DFT results

Compound; Symmetry; Case; Theory; Remark; Result; experiment
W2MoO9; P-3m1; -; LDA; doubtful: the gap is so narrow that the bands may be crossed or inverted; calculated direct band gap 0.333 eV; -
Li2TaNbO6; R3; -2.25% uniaxial strain along [0001]; PET-MAD-S 1.6 (machine-learned potential); -; "E_strain 3.472 meV atom⁻¹; longitudinal stress in uniaxial tension (+) or compression (−) -4.651 GPa"; -
CdPdAl2; Fm-3m; -; PBE; -; E_f -0.2 eV/atom; -
In3GaTe2Se2; F222; -1% [001] uniaxial strain; PBEsol; -; volume 27 A^3/atom; -
InAlP2; P-4m2; +1% biaxial strain in the (001) plane, other dimensions held; GW (G₀W₀@PBE); -; calculated direct band gap 2.142 eV; Al0.5In0.5P (alloy, F-43m): smallest direct gap 2.61 eV (film, 6e+17 carriers per cm³, p-type cladding layer in laser structure, photoreflectance)
CdZn4O5; R3m; -; MACE-MPA-0 (machine-learned potential); without LO-TO splitting; highest phonon wavenumber at q = 0 (without LO–TO splitting) 549 1/cm; -
anti-Ruddlesden–Popper Ca4Bi2O; -; -; PBEsol; doubtful; ε(0) 36; -
Mn2GaAl; Pmmm; spins alternating (100) planes; RPBE; -; volume 14 A^3/atom; -
Sb2S3; -; two-dimensional crystal; r2SCAN; -; conduction band minimum below the vacuum level 4.0 eV; -
Ga4PAs2Sb; Pmm2; -; PBE; doubtful; Debye temperature from elastic constants 314.2 K; -
CsTlCl3; Fm-3m; biaxially strained by -2% in the (001) plane; PBE0@PBE; -; calculated VBM–CBM gap 2.1 eV; unstrained CsTlCl3 (perovskite): optical gap 2.5 eV (approximate)
GdPd2C2; Fddd; -; PBE+U; -; largest atomic spin magnetic moment 6.910 Bohr magnetons; -
CoPd2Fe; P4/mmm; -; PBEsol; -; magnetization M 1.4 μB per atom; -
InBN2; P3m1; -; r2SCAN+rVV10; -; calculated VBM–CBM gap 0.0 eV; -
Sr2MnO3Cl; P4/nmm; spin-restricted; PBEsol; -; volume 15 A^3/atom; Sr2MnO3Cl (P4/nmm): volume 15.54 Å³/atom (diffraction)
MnFeTe2; P-3m1; +0.5% [0001] uniaxial strain; PBE; -; "mean Fermi velocity ⟨v_F⟩ 3.591 10⁵ m/s; largest atomic spin magnetic moment 3.542 Bohr magnetons"; -
Zr2HfTaGe4; Pmmm; -; RPBE; -; electronic density of states near the Fermi level (within about 0.2 eV) 0.457 states/eV per atom; -
SnGe2Sb2Te6; R3m; -; MACE-MPA-0 (machine-learned potential); doubtful: it includes the strain energy of another functional's geometry; E_f -0.1 eV/atom; -
Mg4SnGeSi2N8; P1; -; PBEsol; -; volume 12 A^3/atom; -
AlGe2TaO6; Fm-3m; P = 2.5 GPa; PBE; -; CBM effective mass 0.28 mₑ; -
Ga4Al3P3As4; R3m; -; r2SCAN; -; calculated direct band gap 1.377 eV; -
AlB3N2P2; P3m1; biaxially strained by +1.2% in the (0001) plane; r2SCAN+D3(BJ); -; volume 11 A^3/atom; -
tetragonal AgI; P4/nmm; -; LDA; doubtful: it includes the strain energy of another functional's geometry; relative energy E_rel (reference: P63mc structure) 5.61 meV atom⁻¹; -
YGa3Te4; I422; -; PBE; -; electronic density of states near the Fermi level (within about 0.2 eV) 0.338 states/eV per atom; -